compound  space group  system  experiment  method  remark  result
Ti2Ta4Nb(010)  P-1  12.2 Å film  -  HSE12s  -  work function Φ 4.0 eV
ThAsS(101)  P4/nmm  14.3 Å film  -  DFT (PBEsol)  -  electronic density of states near the Fermi level (within about 0.2 eV) 0.420 states/eV per atom
BaMgCu2  R-3m  Pb substituting for Mg, 1 in 8  -  r2SCAN+rVV10  -  electronic density of states near the Fermi level (within about 0.4 eV) 0.513 states/eV per atom
SrPdSn3  I4mm  -  a = 4.79, c = 11.23 Å (diffraction)  r2SCAN meta-GGA  -  lattice parameter a 4.820 angstrom; unit-cell edge length c 11.34 angstrom
La6As2P3S  P-1  Se substituting for P (site 2 of 2), 1 in 9  -  DFT (PBEsol)  -  electronic density of states near the Fermi level (within about 0.4 eV) 0.254 states/eV per atom
LiBa2ReN4  P21/m  -  -  HSE06 hybrid DFT  -  computed max. energy gap near EF 2.830 eV; computed energy separation between the highest filled and lowest empty states 2.830 eV
Ag2In(001)  I4_1/amd  12.6 Å film  -  HSE06 hybrid DFT  -  electronic density of states near the Fermi level (within about 0.2 eV) 0.304 states/eV per atom
Mn2Co3Si  Cmmm  (010) surface, 6.0 Å film  -  r2SCAN meta-GGA  doubtful  work function Φ 4.7 eV
Ti3Co2Ru2Al  C2/m  -  -  r2SCAN meta-GGA  -  mean atomic volume 14 Å³ per atom
SrNbIr(100)  P4/nmm  4.5 Å film  -  DFT (PBEsol)  -  electronic density of states near the Fermi level (within about 0.2 eV) 1.511 states/eV per atom
Cu2BiSbS2F4  Amm2  -  -  DFT (PBEsol)  -  average high-frequency dielectric constant 6.325; mean long-wavelength refractive index 2.515
Cs2TlTiCl6  R-3  neutral vacant Cl site, 30-atom cell  -  DFT (PBEsol)  -  net magnetic moment of the simulation cell (spin only) 4 Bohr magnetons; maximum local spin moment 1.092 Bohr magnetons
Cd6SeTe5  P3m1  neutral vacant Cd site (site 4 of 6), 36-atom cell  -  DFT (PBEsol)  doubtful  net magnetic moment of the simulation cell (spin only) 0.273 Bohr magnetons; maximum local spin moment 0.026 Bohr magnetons
Hg2Mg5CdTe8  Pm  -  -  DFT (PBEsol)  -  directional harmonic mean hole mass ⟨1/mh*⟩⁻¹ 0.174 m_0; mixing enthalpy with respect to R3m HgCd3Te4 and R3m HgMg3Te4 1.126 meV per atom
Mg3Sn2ZnO6  Pm  N substituting for O (next to 1 Mg and 3 Sn), 1 in 24  -  SevenNet-l3i5+D3(BJ) (machine-learned potential)  -  energy of substitution 3.3 eV
CaLa4N4(100)  I4/m  8.2 Å film  -  DFT (PBEsol)  -  surface energy per unit area 0.7 J m⁻²
Zr2TiMo3N6  P312  -  -  DFT-LDA  -  electronic density of states near the Fermi level (within about 0.4 eV) 0.353 states/eV per atom
Ge3Si5C6  Cm  neutral vacant Ge site (next to 3 C), 42-atom cell  -  DFT-LDA  -  electronic density of states near the Fermi level (within about 0.4 eV) 0.172 states/eV per atom
MgNbPt2(110)  P4/mmm  10.1 Å film  -  optB88-vdW  -  electronic density of states near the Fermi level (within about 0.2 eV) 0.611 states/eV per atom
NaBaSrO6At  F-43m  -  -  DFT (PBEsol)  -  bulk modulus B0 83 GPa
TaW2Mo(110)  F-43m  4.5 Å film  -  HISS+SOC  -  computed band gap 0.0 eV
Co3Pt3Ni2  Immm  -  -  DFT (PBEsol)  -  mean atomic volume 12 Å³ per atom
Hf3Au2CuAl3  P31m  neutral Al-on-Hf antisite defect, 27-atom cell  -  r2SCAN meta-GGA  -  electronic density of states near the Fermi level (within about 0.4 eV) 0.384 states/eV per atom
Sc3PdAl3Si2(10-10)  P-62m  11.4 Å film  -  DFT (PBEsol)  -  work function Φ 3.4 eV